With PET-OMat-S (machine-learned potential), we obtain for ZrTaMo2Si4 (Pmm2) a volume of 15.9 Å³/atom.
With PET-MAD-S 1.6 (machine-learned potential), we obtain for η-AuSn4 (Ccce) a volume of 25.6 Å³/atom. Measurements on AuSn4 (Aea2) find a volume of 24.84 Å³/atom (diffraction).
Calculations on SmCuGa3 (I-4m2) with PBE yield a formation energy of -0.44 eV/atom.
With PBE0, we obtain for InGaP2 (P3m1) (-4.5% biaxial strain in the (0001) plane, other dimensions held) a theoretical band gap of 2.35 eV. Experiment gives unstrained Ga0.5In0.5P (alloy, F-43m) a band gap of 1.85 eV (direct).
Calculations on Zn2SeTe (Pm) with PBEsol yield a volume of 24.9 Å³/atom.
With LDA, we obtain for CaCuP (P6_3/mmc) (-1.5% uniaxial strain along [0001]) a theoretical band gap of 0.00 eV. When CaCuP (hexagonal, planar Cu-P sheets, P63/mmc) is measured, the band gap is 0.9 eV (film, optical transmission and reflection).
Calculations on W3MoSe8 (Pmm2) (at 3 GPa) with PBE+D3(BJ) yield a lattice constant a of 3.249 Å, a lattice constant b of 12.41 Å, a lattice constant c of 5.627 Å, a density of 9.362 g/cm³, a mean distance to the nearest neighbour of 2.522 Å and a shortest distance from Se to its first shell of neighbours of 2.518 Å.
Calculations on W7CrN8 (P3m1) with PBEsol yield a formation energy of -0.44 eV/atom.
Calculations on bcc elemental sodium with LDA yield a volume of 33.3 Å³/atom. In the lab, it shows a volume of 39.49 Å³/atom (293 K, diffraction).
With r2SCAN, we obtain for Pb3As2O8 (C2) a volume of 15.4 Å³/atom. In the lab, Pb3As2O8 (P21/c) shows a volume of 15.04 Å³/atom (diffraction).
Calculations on layered perovskite Sr2MoO4 (at 8 GPa) with PBEsol yield a volume of 13.2 Å³/atom.
With PBE, we obtain for PbHgSSe (P3m1) a hole mass (harmonic mean over directions) of 0.535 m_e.
With Vashishta (force field), we obtain for 4H-carborundum (+2.4% uniaxial strain along [1-100], other dimensions held) an energy relative to the unstrained cell of 7.106 meV/atom and a uniaxial stress, positive in tension of 8.886 GPa.
With LDA, we obtain for Mo2S3Te (P3m1) (remark: doubtful: it includes the strain energy of another functional's geometry) a formation energy of -0.85 eV/atom.
With PBE+SOC, we obtain for Ni (Fm-3m) a density of states within about 0.2 eV of the Fermi level of 1.671 states/eV per atom, a mean Fermi velocity of 2.769 10⁵ m/s and a largest spin moment on one atom of 0.670 μB. When Ni (Fm-3m) is measured, the ordered moment is 0.6 μB (fcc, for Ni, 0 K, neutron diffraction).
With r2SCAN, we obtain for a sheet of InSe a theoretical smallest direct gap of 1.818 eV.